DFT results

At the GGA-PBEsol level, lithium niobium oxide (LiNb2O5) (Cmmm, No. 65) (remark: without LO-TO splitting) shows an ω_max(Γ) of 730 cm⁻¹. According to GGA-PBEsol, a nanosheet of WPCl (remark: without LO-TO splitting) has an ω_max(Γ) of 404 cm⁻¹. According to GGA-PBE, w-BN (P63mc, No. 186) (+3% (0001) biaxial strain, out-of-plane dimension fixed) (remark: without LO-TO splitting) has an ω_max(Γ) of 1072 cm⁻¹. Experimentally, unstrained BN (hexagonal, P63/mmc) has a highest zone-centre phonon of 1370 cm⁻¹ (Lorentz oscillator parameters from literature infrared data). At the GGA-PBE level, cadmium mercury telluride (CdHgTe2) (R3m, No. 160) (remark: without LO-TO splitting) shows an ω_max(Γ) of 132 cm⁻¹. At the GGA-PBEsol level, α-Si3N4 (-3.6% (0001) biaxial strain, out-of-plane dimension fixed) (remark: without LO-TO splitting) shows an ω_max(Γ) of 1100 cm⁻¹. Measurements on unstrained Si3N4 (P31c) find a highest zone-centre phonon of 1034 cm⁻¹ (powder, Raman spectroscopy at room temperature). At the PET-MAD-S 1.6 (machine-learned potential) level, vanadium tantalum carbide (VTaC2) (P-6, No. 174) (remark: without LO-TO splitting) shows an ω_max(Γ) of 801 cm⁻¹. According to PET-OMat-S (machine-learned potential), niobium titanium hafnium oxide (Nb2TiHfO8) (Pmmm, No. 47) (remark: without LO-TO splitting) has an ω_max(Γ) of 745 cm⁻¹. According to r²SCAN, B1 InN (in the ZrN lattice) (remark: without LO-TO splitting) has an ω_max(Γ) of 334 cm⁻¹. In experiments on InN (F-43m), the highest zone-centre phonon is 457 cm⁻¹ (film, Raman scattering).